First-principles data

Within GW (G₀W₀@PBEsol), Mg3HgS4 (Cmmm) is found to have a theoretical smallest valence-to-conduction band gap at the same k-point of 1.041 eV. the calcium magnesium bismuth hydride CaMgBiH (P4/nmm) was studied in WC (remark: doubtful: the gap is so narrow that the bands may be crossed or inverted), where its theoretical smallest valence-to-conduction band gap at the same k-point equals 0.838 eV. Within B3PW91, CaS2 (Immm) (on the lattice of BaS2) is found to have a theoretical smallest valence-to-conduction band gap at the same k-point of 3.374 eV. Within GW (G₀W₀@PBE), Rb3SbSe4 (I-43m) is found to have a theoretical smallest valence-to-conduction band gap at the same k-point of 3.381 eV. Within M08-HX, the sodium tin chloride NaSnCl3 (Cmc21) is found to have a theoretical smallest valence-to-conduction band gap at the same k-point of 5.573 eV. Within RS-DDH, TiSi4C5 (P3m1) is found to have a theoretical smallest valence-to-conduction band gap at the same k-point of 2.230 eV. the magnesium selenide MgSe (R3m) (+2% [1-100] uniaxial strain) was studied in revTPSS, where its theoretical smallest valence-to-conduction band gap at the same k-point equals 2.816 eV. Experiment gives unstrained MgSe (zinc blende, F-43m) a band gap of 4.05 eV (300 K). the calcium indium phosphide CaIn2P2 (R-3m) (at the lattice parameters of BaIn2P2) was studied in HSE06, where its theoretical smallest valence-to-conduction band gap at the same k-point equals 0.525 eV. Within r2SCANh, Ga3As2Sb (P3m1) (at the lattice parameters of Al3As2Sb) is found to have a theoretical smallest valence-to-conduction band gap at the same k-point of 0.337 eV. Within r2SCAN, the rubidium cadmium bromide Rb2CdBr4 (I4/mmm) is found to have a theoretical smallest valence-to-conduction band gap at the same k-point of 3.267 eV. Li3PS4 (P-43m) was studied in HSE06, where its theoretical smallest valence-to-conduction band gap at the same k-point equals 2.735 eV. LiBSnO4 (I-4) was studied in QSGW, where its theoretical smallest valence-to-conduction band gap at the same k-point equals 6.992 eV. γ-H2CdO2 (+2% biaxial strain parallel to (001)) was studied in HSE06, where its theoretical smallest valence-to-conduction band gap at the same k-point equals 3.532 eV. Within HSE06, H4SnNBr3 (R3) is found to have a theoretical smallest valence-to-conduction band gap at the same k-point of 3.033 eV. Within CAM-B3LYP+SOC, the indium sulfide In2S3 (C2/m) (+2% biaxial strain parallel to (001)) is found to have a theoretical smallest valence-to-conduction band gap at the same k-point of 4.388 eV. Measurements on unstrained In2S3 (β, I41/amd) find a smallest direct gap of 2.03 eV (300 K, optical). Within HSE06, ordered Cd0.25Hg0.375Zn0.375S (P3m1) is found to have a theoretical smallest valence-to-conduction band gap at the same k-point of 1.293 eV. the aluminum niobium oxide AlNbO4 (I41md) (at the lattice parameters of GaNbO4) was studied in r2SCAN+rVV10, where its theoretical smallest valence-to-conduction band gap at the same k-point equals 2.515 eV. Within HSE06, KNa2POS3 (Cm) (at 1.5 GPa) is found to have a theoretical smallest valence-to-conduction band gap at the same k-point of 4.347 eV. Within HSE06, Cu3PS4 (I-42m) is found to have a theoretical smallest valence-to-conduction band gap at the same k-point of 2.268 eV and a hole effective mass mh* harmonically averaged over directions of 0.473 m_0. Cu2ZnSnSeTe3 (Cm) (+3% biaxial strain in the (001) plane, other dimensions held) was studied in HSEsol (remark: doubtful), where its theoretical smallest valence-to-conduction band gap at the same k-point equals 0.441 eV. hexagonal perovskite NiBaO3 (-1% [0001] uniaxial strain) was studied in HSE06, where its theoretical smallest valence-to-conduction band gap at the same k-point equals 3.339 eV, its E_strain equals 1.153 meV per atom and its uniaxial normal stress (compression negative) equals -2.817 GPa. the cesium beryllium arsenide CsBeAs (P4/nmm) was studied in PBEsol, where its theoretical smallest valence-to-conduction band gap at the same k-point equals 0.691 eV. α-SnS (Pnma) was studied in WC, where its theoretical smallest valence-to-conduction band gap at the same k-point equals 1.111 eV. When it is measured, the smallest direct gap is 1.3 eV (alpha-SnS, orthorhombic Pnma, single crystal, 300 K, spectroscopic ellipsometry). scheelite NbLaO4 (-3% [001] uniaxial strain) was studied in evGW0@PBEsol, where its theoretical smallest valence-to-conduction band gap at the same k-point equals 6.437 eV. In experiments on NbLaO4 (C2/c), the optical gap is 4.35 eV (from a fit that allows for excitons, at an unstated temperature, by diffuse reflectance, on a powder). Within LAK, AlGeP (P3m1) is found to have a theoretical smallest valence-to-conduction band gap at the same k-point of 1.792 eV. Sr4SbTe2Cl (I4/mmm) ((100)-plane biaxial strain: +2.4%, cell clamped out of plane) was studied in LDA, where its theoretical smallest valence-to-conduction band gap at the same k-point equals 1.190 eV. Within r2SCAN+rVV10, ordered In0.25Ga0.5Al0.25Sb (P-42m) (+1% biaxial strain parallel to (001)) is found to have a theoretical smallest valence-to-conduction band gap at the same k-point of 0.348 eV. ordered Cd0.75Hg0.25S0.5Se0.5 (R3m) (+3.38% [0001]/[11-20] shear strain) was studied in HSE06, where its theoretical smallest valence-to-conduction band gap at the same k-point equals 0.973 eV, its E_strain equals 1.460 meV per atom and its stress in shear equals 0.506 GPa. the lead oxide PbO (P63mc) was studied in LDA (VWN), where its theoretical smallest valence-to-conduction band gap at the same k-point equals 1.878 eV. Experimentally, PbO (P4/nmm) has a smallest direct gap of 2.84 eV (300 K, optical absorption). lonsdaleite (C) was studied in r2SCAN, where its theoretical smallest valence-to-conduction band gap at the same k-point equals 5.187 eV. When C (Fd-3m) is measured, the smallest direct gap is 7.3 eV (ultraviolet reflectance with Kramers-Kronig analysis). GaNbO4 (C2/m) was studied in PBEsol, where its theoretical smallest valence-to-conduction band gap at the same k-point equals 3.837 eV. ordered In0.4Al0.6N (I-4m2) was studied in PBEsol, where its theoretical smallest valence-to-conduction band gap at the same k-point equals 1.108 eV.